Computed values

Magnéli phase V5O9 was studied in r2SCAN0, where its calculated band gap equals 2.63 eV. When it is measured, the band gap is 0.2 eV.
Within HSE06+D3, Na3VB6O13 in P2_12_12_1 is found to have a lattice constant a of 7.605 Å, a lattice constant b of 10.124 Å and a lattice constant c of 12.337 Å. When it is measured, a = 7.736, b = 10.188, c = 12.57 Å (273 K, diffraction, on the paper's own axes).